First-principles data

| formula | space group | system | theory | remark | result | observed |
|---|---|---|---|---|---|---|
| Pd2Zn3Al2 | C2/m | (001)-oriented surface, film thickness 12.6 Å | PBEsol | - | E_surf 1.75 J/m2 | - |
| CoPtNi2Al4 | I4/mmm | In replacing Al, sublattice concentration 1/16 | PBEsol | - | a-axis length 5.914 Å; lattice parameter c 5.772 Å; doped-site bond distance d_avg, averaged over the 8 nearest neighbours 2.623 Å; change in average atomic volume 1.797 % | - |
| CaLa5Au6 | Immm | - | MACE-MPA-0 (machine-learned potential) | without LO-TO splitting | highest-frequency Γ mode without LO–TO splitting 138 1/cm | - |
| Mg3YRhNi7 | Cm | Cd replacing Mg (next to 1 Mg, 9 Ni, 3 Rh and 3 Y), sublattice concentration 1/9 | SCAN+rVV10 | - | density of states N(E) averaged over approximately EF ± 0.4 eV 0.910 states/eV per atom | - |
| GaO | Immm | (010) surface, 7.9 Å film | HISS | - | ionization potential (IP) 6.24 eV | - |
| HfCrN | P4/nmm | (100)-oriented surface, film thickness 4.6 Å | PBEsol | doubtful | work function 3.94 eV | - |
| ScHf2NbO8 | I-4 | neutral Hf vacancy defect (4-fold site), simulation box of 24 atoms | PBEsol | - | M_tot per cell 4 μ_B; largest local spin magnetic moment μ_spin 0.622 μ_B | - |
| RhAg3Zn4 | P4/mmm | (110)-oriented surface, film thickness 10.8 Å | r2SCAN | - | E_surf 1.22 J/m2 | - |
| AlB2 | P6/mmm | Sn replacing Al, sublattice concentration 1/8 | PBEsol | - | substitutional energy 3.37 eV | - |
| Sr2Ir2CuSi3 | Amm2 | - | PBEsol | without LO-TO splitting | highest-frequency Γ mode without LO–TO splitting 406 1/cm | - |
| Cd2Zn4SeTe5 | P3m1 | neutral Cd vacancy defect (site 1 of 2), simulation box of 36 atoms | HSE06 | doubtful: the run may have ended in a false, metastable or unconverged electronic or spin state | calculated widest gap in the density of states around EF 0.721 eV; calculated E_LUMO − E_HOMO 0.000 eV; M_tot per cell 0.136 μ_B; largest local spin magnetic moment μ_spin 0.088 μ_B | - |
| TeSe2 | C2 | neutral Te vacancy defect, simulation box of 24 atoms | HSE06+D3(BJ) | - | calculated widest gap in the density of states around EF 0.780 eV; calculated E_LUMO − E_HOMO 0.000 eV | - |
| ordered In0.75Ga0.25Te0.25Se0.75 | Pmn2_1 | neutral Se-on-Ga antisite, simulation box of 32 atoms | GW (G0W0@r2SCAN) | - | calculated widest gap in the density of states around EF 0.861 eV; calculated E_LUMO − E_HOMO 0.861 eV | - |
| Ir2ZnGa | P4/mmm | (110)-oriented surface, film thickness 10.6 Å | HSE06 | doubtful: it includes the strain energy of another functional's geometry | E_surf 2.09 J/m2 | - |
| FeCoNi6 | Cmcm | - | HSE06 | doubtful: it includes the strain energy of another functional's geometry | formation energy from the elements -0.15 eV atom⁻¹ | - |
| Ir3PtGe4 | Pm | - | BLYP | - | density of states N(E) averaged over approximately EF ± 0.4 eV 0.364 states/eV per atom | - |
| Ba2ScSbO6 | Fm-3m | P substituting for O, 1 in 24 | HSE06 | doubtful: it includes the strain energy of another functional's geometry | substitutional energy 7.91 eV | - |
| Hf2IrAl8 | P4/mmm | neutral Al-on-Hf antisite, supercell size: 33 atoms, reference: pure elements | r2SCAN | - | energy of formation 2.11 eV | - |
| Cu3NiTe4 | P-43m | - | r2SCAN | - | density of states N(E) averaged over approximately EF ± 0.4 eV 0.709 states/eV per atom | - |
| LaY3O6 | R3 | neutral O vacancy defect (site 2 of 2), supercell size: 30 atoms, reference: pure elements | MACE-MPA-0 (machine-learned potential) | - | energy of formation 6.46 eV | - |
| ScGe2 | Cmcm | (100) surface, 7.7 Å film | PBEsol | - | work function 3.32 eV | - |
| ScRuPtSn | I-4m2 | (100)-oriented surface, film thickness 4.3 Å | HSE06 | - | density of states N(E) averaged over approximately EF ± 0.2 eV 0.232 states/eV per atom | - |
| ordered Na0.75Li0.25N3 | C2/m | - | BLYP+D3 | doubtful: it includes the strain energy of another functional's geometry | energy of mixing ΔE_mix (reference states: LiN3 and NaN3, both in space group C2/m) 9.057 meV/atom | - |
| Ni3CuS8 | R-3 | neutral S vacancy defect (next to 1 Cu, 2 Ni and 1 S), supercell size: 24 atoms, reference: pure elements | PBEsol | - | energy of formation 1.15 eV | - |
| LiScIrSb | F-43m | - | PBEsol | - | C44 96.47 GPa; isotropic Poisson ratio (VRH) 0.278; speed of sound (longitudinal, polycrystalline) 4.883 km/s; vt (polycrystal) 2.709 km/s; Debye temperature from elastic constants 355.0 K | - |
| Cs2CaCd2S4 | C2/m | - | PBEsol | without LO-TO splitting | highest-frequency Γ mode without LO–TO splitting 293 1/cm | - |
| FeCoPtNi | I-4m2 | (100)-oriented surface, film thickness 5.5 Å | HISS | - | calculated band gap 0.00 eV | - |
| ZrTiCSe | P-6m2 | neutral Zr interstitial, simulation box of 32 atoms | HSE06 | - | density of states N(E) averaged over approximately EF ± 0.4 eV 0.310 states/eV per atom | - |
| L12 CrPt3 | - | (111)-oriented surface, film thickness 8.9 Å | HSE06 | - | calculated band gap 0.00 eV | - |
| ordered Sn0.4375Ge0.125Si0.4375 | P2 | Bi replacing Sn (site 4 of 5), sublattice concentration 1/14 | PBEsol | - | substitutional energy 0.99 eV | - |
| LaNi4Cu | P-6m2 | neutral La vacancy defect, simulation box of 36 atoms | r2SCAN | - | average nearest-neighbor outward relaxation at the defect site -0.079 Å; largest host-atom relaxation distance 0.354 Å | - |
| scheelite-type YVO4 | - | Ge replacing vanadium, x_Ge = 12.5% | HISS | - | calculated widest gap in the density of states around EF 4.421 eV; calculated E_LUMO − E_HOMO 0.369 eV; M_tot per cell 1 μ_B; largest local spin magnetic moment μ_spin 0.208 μ_B | undoped YVO4 (zircon, I41/amd): band gap 3.8 eV (single crystal, optical absorption and reflectance) |